DFT results

MoSSe (P3m1) ((0001) biaxial strain, ε = -0.5%) was studied in GFN1-xTB (tight binding) (remark: doubtful: it relaxed to a cell whose proportions differ from the given one's by over 8%), where its volume equals 18.8 Å³ per atom.
Within optB88-vdW, MoTi (R-3m) is found to have a volume of 16.3 Å³ per atom.
Within DFT (PBEsol), CuIn2LiTe4 (I-4) ((001) biaxial strain, ε = +1%) is found to have a volume of 31.1 Å³ per atom.
Within DFT-LDA, BaLa2O6Ti (R32) (P = 8 GPa) is found to have a volume of 15.4 Å³ per atom.
CaO4Sr (I422) (uniaxial [001] strain of -1.5%) was studied in DFT (r2SCAN), where its volume equals 12.5 Å³ per atom.
CoSnO3 (R-3) was studied in DFT (PBEsol) (remark: not the ground state), where its volume equals 11.2 Å³ per atom.
CoO3Zn2 (Cmc21) (spin-unpolarized) was studied in DFT (PBE), where its volume equals 11.6 Å³ per atom.
PbTe2Zn (R-3m) was studied in DFT (PBEsol), where its volume equals 27.5 Å³ per atom.
Within DFT (PBE), FeS3Y (Pm-3m) is found to have a volume of 18.6 Å³ per atom.
Within CHGNet 0.3.0+D3(BJ) (machine-learned potential), CdI2-type magnesium iodide is found to have a volume of 33.2 Å³ per atom. As measured, MgI2 (P-3m1) has a volume of 34.18 Å³/atom (150 K, diffraction).
Al4AsP2Sb (Pmm2) (uniaxial [100] strain of +0.5%) was studied in GFN1-xTB (tight binding), where its volume equals 22.2 Å³ per atom.
Within rev-vdW-DF2, HfZrTa2Se8 (P2/m) (+1.5% biaxial strain in the (001) plane) is found to have a volume of 23.8 Å³ per atom.
Within Stillinger-Weber (force field), Cd2HgS4Zn (P3m1) (P3m1 site ordering, fraction of unlike pairs = 40%) is found to have a volume of 23.5 Å³ per atom.
Within DFT (PBE), O5SnW (I4mm) is found to have a volume of 19.1 Å³ per atom.
N4Ti3Zr (Imma) was studied in DFT (PBE), where its volume equals 10.4 Å³ per atom.
NiAs-type PbPt ((10-10) biaxial strain, ε = +1%) was studied in PET-MAD-S 1.6 (machine-learned potential), where its volume equals 22.7 Å³ per atom. Experiment gives unstrained PbPt (P63/mmc) a volume of 21.49 Å³/atom (diffraction).
Cu2TlSe2 (I4/mmm) (-2.4% biaxial strain in the (100) plane) was studied in DFT (PBE), where its volume equals 21.3 Å³ per atom.
Co2Ni3Si10 (Immm) was studied in DFT (PBEsol), where its volume equals 12.7 Å³ per atom.
C2GeSi3 (Cm) was studied in DFT (PBEsol), where its volume equals 13.2 Å³ per atom.
Within PET-OMAD-S (machine-learned potential), Fe4In2NbTa (R-3m) ((0001) biaxial strain, ε = +2.4%) is found to have a volume of 14.3 Å³ per atom.
Within PET-OMat-S (machine-learned potential), Nb2CN (R-3m) is found to have a volume of 11.3 Å³ per atom.
MoW (Cmme) ((010) biaxial strain, ε = +2%) was studied in EAM (force field), where its volume equals 16.1 Å³ per atom.
Within DFT (PBE), barium cadmium tantalate (P-3m1) ((0001) biaxial strain, ε = +0.75%) is found to have a volume of 15.2 Å³ per atom.
Within DFT (PBEsol), TaNbN (P4/nmm) is found to have a volume of 12.9 Å³ per atom.
L12 Cu3Fe was studied in DFT-LDA (remark: not the ground state), where its volume equals 11.0 Å³ per atom.
Within DFT (PBE), AuCl6Na2Y (Fm-3m) is found to have a volume of 30.1 Å³ per atom.
Within DFT (PBEsol), Ni3Sb2Sn2 (Cm) ((001) biaxial strain, ε = +1.5%) is found to have a volume of 18.1 Å³ per atom.
Within DFT (PBEsol), Cr2MoO9 (P4/mmm) (P = 10 GPa) is found to have a volume of 11.7 Å³ per atom.
Within MACE-MPA-0 (machine-learned potential), Co3Fe2Pt2 (I4/mmm) ((100) biaxial strain, ε = +1.5%) is found to have a volume of 13.1 Å³ per atom.
Within MACE-MPA-0 (machine-learned potential), CdPb2Se3 (P-3m1) is found to have a volume of 27.8 Å³ per atom.
Within DFT (PBEsol), BaNb2O6Sr (P4/mmm) is found to have a volume of 13.5 Å³ per atom.
Within DFT (PBE), InB3As4 (R3m) (at 3 GPa) is found to have a volume of 16.6 Å³ per atom.